DFT results

half-Heusler TiNiSn
functional: PET-OMat (a learned potential that was trained on PBE), at its own relaxed structure and not DFT's
average volume per atom: 17.5 Å^3/atom
experimental value: volume = 17.44 Å³/atom (diffraction)

V2GeC MAX phase
functional: rVV10
magnetic moment per atom: 0.00 μB/atom

scheelite-type NaIO4, geometry optimized at the r²SCAN+rVV10 level
functional: r2SCAN
remark: of the electrons alone, at long wavelengths
n: 1.75
Δn: 0.0500
experimental value: refractive index = 1.743 (H0_4, tetragonal, at 589 nm, along c)

LaNiC2 in Amm2
functional: r2SCAN+D3
average volume per atom: 13.7 Å^3/atom

MnPSe3 in R-3
functional: vdW-DF3-opt2
μ_spin(Mn): 4.12 μB
experimental value: ordered moment = 4.666 μB (layered rhombohedral, powder, for Mn, 15 K, neutron magnetic PDF)

iron pyrite (FeS2)
functional: PBE
formation energy: -0.53 eV atom⁻¹
experimental value: formation enthalpy = -178.2 kJ/mol, or -0.6156 eV/atom (pyrite, 298 K)

Na2Ta4O11 in R-3c
functional: r2SCAN+rVV10, corrected for spin-orbit coupling
formation energy: -3.03 eV atom⁻¹

LiCa3OsO6 in R-3c
functional: revPBE
formation energy: -2.12 eV atom⁻¹

CdCl2 in R-3m
functional: PBE
calculated band gap Eg: 3.65 eV
experimental value: band gap = 6.4 eV (single crystal, near-normal-incidence reflectance)

1T-TiTe2
functional: r2SCAN+D4
formation energy: -0.83 eV atom⁻¹
experimental value: formation enthalpy = -50.9 kcal/mol

MoPt2-type VPt2
functional: r2SCANh
average volume per atom: 14.6 Å^3/atom
experimental value: volume = 14.39 Å³/atom (diffraction)

ferrosilite (FeSiO3) in Pbca
functional: r2SCAN0
remark: in its own antiferromagnetic order
magnetic moment per atom: 0.00 μB/atom

L12 ScPt3 in Pm-3m
functional: optB88-vdW
formation energy: -1.09 eV atom⁻¹
experimental value: formation enthalpy = -380 kJ/mol, or -0.98 eV/atom

Be in P63/mmc
functional: vdW-DF3-opt2
remark: without LO-TO splitting
ω_max(Γ): 697 cm⁻¹

α-Cd3P2, structure relaxed at the r²SCAN level
functional: HSE06 with spin-orbit coupling
calculated smallest direct band-gap energy Eg,dir: 0.66 eV
experimental value: band gap = 0.5 eV

Na2Mg(CO3)2 in R-3
functional: optB86b-vdW
elastic tensor component C33: 102 GPa
elastic tensor component C44: 23.9 GPa
elastic tensor component C66: 65.3 GPa